Simulation summary

PBEsol+SOC run on CoNi₅(101) surface (P4/mmm, No. 123), 4.8 Å film finished: magnetic moment per atom = 0.91 μB/atom
DFT (LDA) run on VOF (P4₁2₁2, No. 92) finished: magnetic moment per atom = 0.67 μB/atom
DFT-PBEsol run on In₂VO₅(001) surface (Cmcm, No. 63), 15.4 Å film finished: magnetic moment per atom = 0.12 μB/atom
mTASK run on CoNi₂Cu(100) surface (I4/mmm, No. 139), 3.5 Å film finished: magnetic moment per atom = 0.88 μB/atom
r2SCAN+D3(BJ) run on VSe₂ (P6₃/mmc, No. 194), 2D form, 4 layers finished: magnetic moment per atom = 0.35 μB/atom
BEEF-vdW run on CoCu5Al4 (C2/m) finished: magnetic moment per atom = 0.11 μB/atom
DFT-r2SCAN run on MnGaAl₂(100) surface (I4/mmm, No. 139), 5.6 Å film finished: magnetic moment per atom = 0.81 μB/atom
PBEsol+U run on LiTiSi₂O₆(001) surface (C2/c, No. 15), 9.9 Å film finished: magnetic moment per atom = 0.00 μB/atom
DFT-PBEsol run on Ru₂RhCo₃(112̄0) surface (P3m1, No. 156), 5.2 Å film finished: magnetic moment per atom = 0.88 μB/atom
v2-sregTM run on ZrTiCu, thin film exposing the (110) face, about 9 Å thick, with Au for the outermost Cu finished: magnetic moment per atom = 0.30 μB/atom
rVV10 run on Rh₂CoSb (I4/mmm, No. 139) finished: magnetic moment per atom = 0.50 μB/atom [experiment: saturation moment per atom 0.65 μB (tetragonal D0_22 Heusler, single crystal, 2 K, magnetometry)]
DFT-PBEsol run on MnFe₂Co(112̄0) surface (P6̄m2, No. 187), 6.1 Å film (remark: doubtful) finished: magnetic moment per atom = 1.29 μB/atom